PBE gives tetragonal GdTiO₂S [P4/mmm] a net moment of 1.34 μB per atom. PBE gives B2 CoFe [Pm-3m] (+0.8% uniaxial strain along [001]) a net moment of 2.27 μB per atom. When unstrained Fe0.5Co0.5 (Pm-3m) is measured, the saturation moment per atom is 2.42 μB (magnetization). r2SCAN+rVV10 predicts that rhombohedral ScBi₂FeO₆ [R3] ([11-20]–[0001] shear strain: +2.25%) (remark: not the ground state) has a net moment of 0.50 μB per atom. r2SCAN+rVV10 predicts that brucite-type H₂CoO₂ (ε_biax = -0.8% in the (0001) plane) has a net moment of 0.60 μB per atom. PBE predicts that tetragonal TaMnP [P4/nmm] has a net moment of 0.52 μB per atom. PBE+U predicts that Eu2Ge5N8 [Pmn21] has a net moment of 0.93 μB per atom. r2SCAN gives trigonal CdCo₂O₃ [P3m1] (under 16 GPa pressure) a net moment of 0.98 μB per atom. r2SCAN gives tetragonal VRh₂Sn [I4/mmm] (under biaxial strain of +1% in the (001) plane, other dimensions fixed) a net moment of 0.48 μB per atom. PBEsol predicts that PtNi5 [Pmmm] (-1% uniaxial strain along [001]) has a net moment of 0.61 μB per atom. PBE+D3(BJ) predicts that trigonal Mo₂ReS₆ [P3m1] (under biaxial strain of +3% in the (0001) plane, other dimensions fixed) has a net moment of 0.05 μB per atom. PBEsol gives Fe4Co [Fmmm] (+3% uniaxial strain along [100], other dimensions held) a net moment of 2.24 μB per atom. PBE+U gives Sr2CrTeO6 [P-1] a net moment of 0.00 μB per atom.